Benchmark for YbMnSi (Pnma)

Volume
- calculated, r²SCAN: 19.12 Å³/atom
- lab: 17.87 Å³/atom (diffraction)